Computed values

We ran DFT-PBEsol on InGaAsSb (Pmm2, No. 25) (+1.5% biaxial strain in the (001) plane, other dimensions held) and found that its calculated band gap is 0.00 eV.
When Hf$_{2}$GeSiO$_{8}$ (Cmm2, No. 35) is calculated with DFT-PBE, the hole mass (harmonic mean over directions) is 2.111 m_e.
When LiCl (rock salt, Fm-3m) is measured, the band gap is 9.4 eV (mostly low-temperature values). When LiCl (lithium chloride) (P6$_{3}$/mmc, No. 194) is calculated with RPBE+D3, the calculated smallest direct gap is 6.403 eV.
When Pb$_{2}$TiZrO$_{6}$ (P4/mmm, No. 123) is calculated with DFT-PBE, the calculated band gap is 2.29 eV.
Experiment gives Zr (P6/mmm) a bulk modulus of 104 GPa (ultrasonic interferometry at 6.9-10.9 GPa). When ω-zirconium is calculated with EAM (force field), the bulk modulus is 99 GPa.
We ran PET-OMAD-S (machine-learned potential) on Ni$_{3}$N$_{4}$ (Fd-3m, No. 227) (remark: without LO-TO splitting) and found that its highest zone-center phonon frequency is 700 cm-1.
When GeGa$_{2}$Te$_{4}$ (R-3m, No. 166) is calculated with DFT-PBEsol, the density of states within about 0.2 eV of the Fermi level is 0.524 states/eV per atom.
We ran PET-OMat-S (machine-learned potential) on Cs2Pb2Cl5Br (Cmmm) (+4.5% shear strain between [010] and [100]) and found that its energy relative to the unstrained cell is 0.846 meV/atom and its shear stress is 0.172 GPa.
When Zr$_{2}$CN (P4/mmm, No. 123) (+1.5% uniaxial strain along [001]) is calculated with DFT-r2SCAN, the volume is 12.7 Å³/atom.
When Zn$_{2}$GaIn$_{3}$O$_{8}$ (R-3m, No. 166) is calculated with DFT-PBEsol, the calculated smallest direct gap is 1.409 eV.
We ran PET-OMAD-S (machine-learned potential) on Hf$_{2}$CSi (Pmc2$_{1}$, No. 26) and found that its formation energy is -0.48 eV/atom.
When PtLiSi (F-43m, No. 216) (+3% biaxial strain in the (001) plane, other dimensions held) is calculated with MACE-MPA-0 (machine-learned potential) (remark: without LO-TO splitting), the highest zone-center phonon frequency is 396 cm-1.
We ran HSE06@PBE on ordered Ge$_{0.25}$Si$_{0.75}$O$_{2}$ (Cmmm, No. 65) (-0.5% biaxial strain in the (001) plane) and found that its calculated band gap is 6.00 eV.
We ran DFT (LDA) on Hf$_{3}$SiO$_{8}$ (Immm, No. 71) and found that its mean electron effective mass is 0.80 m_e.
When Hf$_{3}$SnO$_{8}$ (I-42m, No. 121) is calculated with SevenNet-l3i5 (machine-learned potential), the lowest optical phonon at the zone centre (negative if imaginary) is 22.02 cm⁻¹.
Measurements on SnTe (Fm-3m) at ambient pressure find a band gap of 0.3 eV (0 K). When NaCl-type tin telluride (at 1.5 GPa) is calculated with PBE0 (remark: doubtful: the run may have ended in a false, metastable or unconverged electronic or spin state), the calculated smallest direct gap is 0.640 eV.
We ran DFT (LDA) on ordered Mg$_{0.5}$Zn$_{0.5}$F$_{2}$ (Cmmm, No. 65) (-0.75% biaxial strain in the (001) plane) (remark: doubtful) and found that its strain normal to the (001) plane is 0.656 %.
We ran GFN1-xTB (tight binding) on WSe$_{3}$ (tungsten triselenide) (P4/ncc, No. 130) (-1.5% biaxial strain in the (001) plane) (remark: doubtful: it relaxed to a cell whose proportions differ from the given one's by over 8%) and found that its mean electron effective mass is 0.93 m_e.
When InGe$_{2}$SbSe$_{5}$ (P3m1, No. 156) is calculated with DFT-HSE06, the calculated band gap is 0.87 eV.
When ordered AlP$_{0.2}$As$_{0.8}$ (I-4m2, No. 119) (on the lattice of Ga5PAs4) is calculated with LAK, the calculated band gap is 2.20 eV.
When SbInSe$_{2}$Te (R3m, No. 160) is calculated with PBE+D3(BJ), the formation energy is -0.29 eV/atom.
When CdZn$_{5}$S$_{3}$Se$_{3}$ (Cm, No. 8) (+3% biaxial strain in the (100) plane, other dimensions held) is calculated with DFT (LDA) (remark: doubtful), the energy relative to the unstrained cell is 17.78 meV/atom.
When Cu$_{5}$NiSn$_{2}$ (Pmm2, No. 25) (+1.2% uniaxial strain along [001]) is calculated with DFT (LDA) (remark: doubtful), the energy relative to the unstrained cell is 0.411 meV/atom.
We ran DFT-PBE on CaTaO$_{3}$ (Pm-3m, No. 221) (+0.75% uniaxial strain along [110]) and found that its density of states within about 0.2 eV of the Fermi level is 0.227 states/eV per atom.
We ran DFT-PBEsol on Si$_{2}$GeSb$_{4}$ (P2$_{1}$/m, No. 11) and found that its density of states within about 0.4 eV of the Fermi level is 0.326 states/eV per atom.
Experiment gives unstrained BeSe (zincblende, F-43m) a smallest direct gap of 5.5 eV (direct gap at zone centre). When zinc-blende beryllium selenide (F-43m, No. 216) (+1.5% shear strain between [110] and [001]) is calculated with r²SCANh, the calculated smallest direct gap is 5.641 eV.
Experiment gives RuTe2 (Pnnm) a volume of 22.66 Å³/atom (diffraction). We ran PBE+rVV10L on marcasite-type RuTe2 (Pnnm) and found that its volume is 23.1 Å³/atom.
We ran DFT-PBEsol on WMoGeSi$_{3}$ (Pm, No. 6) (+1% biaxial strain in the (001) plane) and found that its volume is 13.9 Å³/atom.
We ran PET-OMat-S (machine-learned potential) on Ta$_{3}$NbV$_{2}$N$_{6}$ (P321, No. 150) (-1.6% biaxial strain in the (0001) plane) and found that its volume is 10.6 Å³/atom.
When CoGeH$_{3}$ (Cmcm, No. 63) (at 4 GPa) is calculated with DFT (LDA), the density of states within about 0.2 eV of the Fermi level is 0.280 states/eV per atom.
When ordered Ta$_{0.5}$Nb$_{0.5}$C (Imma, No. 74) is calculated with DFT-PBEsol, the volume is 11.0 Å³/atom.
When Co2PI (P-6m2) (at 5 GPa) is calculated with DFT-PBE, the change in volume is -4.335 %.